First-principles data

At the HSE06@PBE level, BaMg$_{2}$Bi$_{2}$ in P$\bar{3}$m1 shows a calculated band gap of 1.19 eV.
According to DFT (PBEsol), WMo$_{3}$ in Pmma (+3.6% [001] uniaxial strain, lateral dimensions fixed) has a calculated band gap of 0.00 eV.
At the LAK level, MnP-type FeAs in Pnma (-0.75% (100) biaxial strain) shows a calculated band gap of 0.00 eV. As measured, unstrained FeAs (Pnma) has a band gap of 0 eV (metallic, no gap).
According to DFT (PBE), 3C-SiC has a calculated band gap of 1.37 eV. Experiment gives SiC (F-43m) a band gap of 2.2 eV (β (cubic, diamond-type)).
At the DFT (LDA) level, CoNiSi$_{4}$ in C2/m shows a calculated band gap of 0.00 eV.
According to DFT (LDA), PbHfN$_{2}$ in P4/nmm has a calculated band gap of 0.66 eV.
At the HSE06@PBE level, GeSi$_{5}$N$_{8}$ in I$\bar{4}$ (+1.5% (100) biaxial strain) shows a calculated band gap of 4.91 eV.
According to DFT (LDA), L10 NiZn (-3% [100] uniaxial strain) has a calculated band gap of 0.00 eV.
At the hybrid DFT (HSE06) level, HfTiS$_{4}$ in P2/m ([010], [001] shear strain component = +1.5%) shows a calculated band gap of 0.79 eV.
At the HSE06@PBE level, Ca$_{2}$BiTaO$_{6}$ in I4/m shows a calculated band gap of 3.57 eV.
At the HSEsol level, a sheet of CoCl2 (+2% uniaxial strain in its plane, at right angles to a shortest lattice vector) (remark: doubtful: the step to a band edge, which was taken from another method's bands, may not hold here) shows a calculated band gap of 3.94 eV.
At the HSE06@PBE level, cubic ZrOS (+0.75% (001) biaxial strain) shows a calculated band gap of 3.74 eV.
According to B3LYP, Sc$_{2}$Ge$_{2}$Te$_{5}$ in P$\bar{3}$m1 (-1.5% [1$\bar{1}$00] uniaxial strain) has a calculated band gap of 1.42 eV.
At the DFT (PBEsol) level, Cu$_{3}$PS$_{4}$ in Pm (-1.6% (001) biaxial strain) shows a calculated band gap of 0.00 eV.
At the revPBE level, kesterite Cu$_{2}$HgSnS$_{4}$ shows a calculated band gap of 0.00 eV. As measured, Cu2HgSnS4 (I-42m) has an optical gap of 0.9 eV (at an unstated temperature).
At the DFT (r2SCAN) level, ZnSiP$_{2}$ in I$\bar{4}$2d (same cell size and shape as ZnGeP$_{2}$) shows a calculated band gap of 1.72 eV. In the lab, unstrained ZnSiP2 (chalcopyrite, I-42d) shows a band gap of 2.05 eV (single crystal, 298 K, approximate value).
According to HSE06@PBE, K$_{5}$NaSe$_{3}$ in P$\bar{6}$2m has a calculated band gap of 1.97 eV.
According to GW (G0W0@PBE), GeSnO$_{4}$ in Pmn2$_{1}$ has a calculated band gap of 2.62 eV.
According to AM05, TiTaO4 in P-421m (-1.5% biaxial strain in the (001) plane) has a calculated band gap of 0.00 eV.
According to GW (G0W0@PBE), tetragonal PbTiO3 in P4mm has a calculated band gap of 3.58 eV.
At the HSE06@PBE level, B$_{2}$NP in P$\bar{6}$m2 (external pressure of 1.5 GPa) shows a calculated band gap of 0.67 eV.
At the HSEsol level, InAlO$_{3}$ in R32 shows a calculated band gap of 3.85 eV.
At the rev-vdW-DF2 level, In3GaN4 in Pm shows a calculated band gap of 0.00 eV.
According to PBE0, LiBSe$_{2}$ in Cm (external pressure of 5 GPa) has a calculated band gap of 0.00 eV.